Computed values

Task: estimate the r2SCAN meta-GGA result for Ti8Al4CN3 (P-3m1, no. 164).
Answer: V/N 13 Å³/atom

Q: What does GFN1-xTB (tight binding) give for Sn2Ge3Si3 (Cm) (+2.4% uniaxial strain along [100])?
A: The V/N is 25 Å³/atom.

Q: What does r2SCAN meta-GGA give for Hf2SnO6 (I4/mmm, no. 139) (at p = 4 GPa)?
A: The conduction-band effective mass is 0.35 m0.

Task: estimate the PET-OMat-S (machine-learned potential) result for B2 TiCo (ε_[111] = -1.5%, uniaxial).
Answer: strain energy E_s 1.708 meV per atom and axial stress under uniaxial loading (tensile positive) -2.755 GPa

Q: What does PBE+D3(BJ) give for TaNbSe2Te2 (P-6m2)?
A: The length of lattice vector a is 3.505 Å, the c is 13.08 Å, the density is 8.199 g/cm3 and the average distance from each atom to its closest neighbor is 2.692 Å.

Q: What does DFT (PBEsol) give for Ru2RhAl (P2/m, no. 10) (at p = 5 GPa)?
A: The length of lattice vector a is 4.484 Å, the unit cell dimension b is 2.701 Å, the c is 4.575 Å, the density is 10.41 g/cm3, the average distance from each atom to its closest neighbor is 2.617 Å and the average of the 12 shortest interatomic distances from the Al site is 2.657 Å.

Task: estimate the PET-MAD-S 1.6 (machine-learned potential) result for ordered Na0.75Li0.25S (P-6m2, no. 187) (ε_[0001] = -2%, uniaxial).
Answer: V/N 20 Å³/atom

Task: estimate the DFT (PBE) result for NaBS2 (R3m).
Answer: E_f -0.3 eV/atom

Task: estimate the DFT (PBE) result for ZnTe (ε_[110] = +1.5%, uniaxial).
Answer: calculated band gap 1.0 eV
In experiments on unstrained ZnTe (cubic, F-43m), the band gap is 2.2 eV (298 K).

Task: estimate the HSE06@PBE result for a sheet of GaSbSeTe2.
Answer: calculated band gap 0.6 eV

Q: What does DFT-LDA give for ordered Ge0.875Sn0.125 (P3m1, no. 156)?
A: The E_f is 0.0 eV/atom.

Q: What does DFT-LDA give for Cr2As (P4/nmm, no. 129)?
A: The density of states within about 0.4 eV of the Fermi energy is 1.016 states/eV per atom and the largest on-site spin moment is 0.957 μ_B.
In experiments on it, the ordered moment is 1.34 μB (for Cr, the larger of two sites' moments, by neutron diffraction, on single crystals and powders).

Q: What does DFT (PBEsol) give for Zr4SiC (Imma, no. 74)?
A: The longest Si bond length in the first coordination shell is 2.578 Å.

Task: estimate the PET-OMAD-S (machine-learned potential) result for LiTiRh2 (Fm-3m, no. 225).
Answer: V/N 13 Å³/atom

Task: estimate the PET-OMat-S (machine-learned potential) result for EuGeN2 (P3m1, no. 156).
Answer: V/N 16 Å³/atom

Task: estimate the r2SCAN meta-GGA result for a two-dimensional crystal of TeI (-1.5% in-plane biaxial strain).
Answer: valence band maximum below the vacuum level 5.6 eV

Q: What does PBE+D3(BJ) give for ordered VS1.5Se0.5 (P-6m2, no. 187) (15% unlike-species pairs, P-6m2 ordering)?
A: The density of states within about 0.4 eV of the Fermi energy is 0.529 states/eV per atom, the spin polarization near the Fermi level is -16.38 %, the largest on-site spin moment is 0.738 μ_B and the relative energy vs. P3m1 ordering is 6.898 meV per atom.

Task: estimate the r2SCAN meta-GGA result for 3R-CuRhO2 (ε_[1-100] = -1.6%, uniaxial).
Answer: length of lattice vector a 3.056 Å, c 17.14 Å, density 7.059 g/cm3, average distance from each atom to its closest neighbor 1.887 Å, minimum distance from Cu to its nearest neighbors 1.834 Å and longest Cu bond length in the first coordination shell 1.834 Å
As measured, unstrained CuRhO2 (R-3m) has a = 3.08, c = 17.09 Å.

Task: estimate the DFT (PBEsol) result for W2MoN3 (Imm2, no. 44) (+2.4% isotropic strain within the (001) plane).
Answer: density of states within about 0.4 eV of the Fermi energy 0.555 states/eV per atom, strain energy E_s 27.06 meV per atom and ⟨σ_∥⟩ (tension positive) 17.47 GPa

Q: What does DFT (PBEsol) give for ScBr2 (Fm-3m, no. 225)?
A: The V/N is 25 Å³/atom.

Task: estimate the DFT-LDA result for TiTaS2Te2 (P-6m2, no. 187) (at p = 1 GPa).
Answer: density of states within about 0.2 eV of the Fermi energy 0.754 states/eV per atom

Q: What does PET-MAD-S 1.6 (machine-learned potential) give for ordered Hf0.5Zr0.5C (P4/mmm, no. 123)?
A: The lowest optical phonon frequency at Γ (imaginary shown as negative) is 164.2 1/cm.

Task: estimate the DFT (PBEsol) result for Fe2Co3Pt3 (P-4m2) (on the lattice of Fe2Co3Ni3).
Answer: spin polarization near the Fermi level 6.75 % and largest on-site spin moment 2.551 μ_B

Task: estimate the DFT (PBE) result for BaZnSe2 (P3m1) (at 1.5 GPa).
Answer: length of lattice vector a 4.378 Å, c 7.920 Å, density 4.556 g/cm3, average distance from each atom to its closest neighbor 2.622 Å, minimum distance from Ba to its nearest neighbors 2.993 Å and longest Ba bond length in the first coordination shell 3.187 Å

Q: What does MACE-MPA-0 (machine-learned potential) give for Pb2NbSnO6 (P4mm, no. 99) (remark: doubtful: it relaxed to a cell whose proportions differ from the given one's by over 8%; without LO-TO splitting)?
A: The highest-frequency Γ mode without LO–TO splitting is 839 1/cm.

Q: What does MACE-MPA-0 (machine-learned potential) give for KCo2Al9 (P6/mmm)?
A: The E_f is -0.3 eV/atom.

Q: What does DFT (PBEsol) give for CdZn2O3 (Cm, no. 8)?
A: The length of lattice vector a is 12.16 Å, the unit cell dimension b is 3.329 Å, the c is 8.062 Å, the density is 6.114 g/cm3, the average distance from each atom to its closest neighbor is 2.003 Å and the ∠(a, c) of the conventional cell is 104.3 °.

Q: What does rev-vdW-DF2 give for NiBrI (R3m)?
A: The largest on-site spin moment is 1.229 μ_B.

Task: estimate the GW (G₀W₀@LDA) result for BaHfS3 (P3m1, no. 156).
Answer: calculated band gap 2.5 eV

Q: What does PET-OMat-S (machine-learned potential) give for InAs2AlN4 (P-4m2, no. 115) (remark: without LO-TO splitting)?
A: The highest-frequency Γ mode without LO–TO splitting is 513 1/cm.

Q: What does SevenNet-0+D3(BJ) (machine-learned potential) give for LuScAl2O6 (P2_1/c, no. 14)?
A: The bulk modulus B_0 is 151 GPa.

Task: estimate the DFT (PBE) result for Ga3PAs2 (I-4m2, no. 119) (in the In3PAs2 lattice) (remark: doubtful).
Answer: elastic tensor component C44 29.59 GPa, VRH Poisson's ratio -0.021, longitudinal wave speed c_L in a polycrystal 3.781 km/s, transverse sound velocity v_t of the polycrystalline aggregate 2.701 km/s and Debye temperature derived from elastic moduli 284.8 K